* NiRuBaGe2 in I-4m2, #119: DFT (r2SCAN) mean atomic volume 21 A^3/atom
* TaZrScO6 in P42nm, #102, (001) biaxial strain, ε = +2.4%: DFT-PBEsol mean atomic volume 12 A^3/atom
* SnHgAgCuSe2Te2 in C2, #5: DFT-PBEsol mean atomic volume 28 A^3/atom
* TiNb4N5 in Amm2, #38: DFT-PBEsol mean atomic volume 10 A^3/atom
* Mo4TaSc in F-43m, #216: DFT-PBEsol mean atomic volume 17 A^3/atom
* PtTi2 in I4/mmm, #139: PET-OMAD-S (machine-learned potential) mean atomic volume 15 A^3/atom
* SnVMg in P4/nmm, #129, external pressure of 4 GPa: hybrid DFT (HSE06) mean atomic volume 18 A^3/atom
* HfCaF6 in Fm-3m, #225: DFT-PBEsol mean atomic volume 19 A^3/atom
* VTiHfSi6 in Cm, #8: PET-OMAD-S (machine-learned potential) (remark: doubtful: it relaxed to a cell whose proportions differ from the given one's by over 8%) mean atomic volume 14 A^3/atom
* GeGaSbSe in P3m1, #156: vdW-DF3-opt2 mean atomic volume 27 A^3/atom
* PbSnSSe in P2/m: PET-OMAD-S (machine-learned potential) mean atomic volume 26 A^3/atom
* Rh4Zr4Zn3Mg in I4mm, #107: HSE12s mean atomic volume 17 A^3/atom
* CuAu3 in I4/mmm, #139, (100) biaxial strain, ε = -2.4%: DFT (r2SCAN) mean atomic volume 16 A^3/atom [observed: unstrained CuAu3 (Pm-3m): volume = 17.07 Å³/atom (diffraction)]
* GaCo4Y in F-43m, #216, -1% strain applied along the [001] axis: rMS-RPBEl mean atomic volume 14 A^3/atom
* Ti2CP in P63/mmc, #194: hybrid DFT (HSE06) mean atomic volume 12 A^3/atom
* Hf2BTe in R-3m, #166: SOGGA mean atomic volume 18 A^3/atom
* W2YB6 in P6/mmm, #191: OFR2 mean atomic volume 10 A^3/atom
* Pb2SSe in I41/amd, #141, external pressure of 2 GPa: WC mean atomic volume 27 A^3/atom
* PbRhNb in F-43m, #216: PET-OMAD-S (machine-learned potential) mean atomic volume 20 A^3/atom
* NiAu3 in P63/mmc, #194: DFT-PBEsol mean atomic volume 15 A^3/atom
* strontium carbonate in R3m, #160: rev-vdW-DF2 mean atomic volume 13 A^3/atom [observed: SrCO3 (Pnma): volume = 12.84 Å³/atom (diffraction)]
* InCu4Ca in F-43m, #216, +1.5% strain applied along the [001] axis: DFT-PBEsol mean atomic volume 15 A^3/atom
* Ti2MoGa in Fm-3m: DFT (LDA) mean atomic volume 15 A^3/atom
* Ta2Nb3Mn in R-3m: r2SCAN+rVV10 mean atomic volume 17 A^3/atom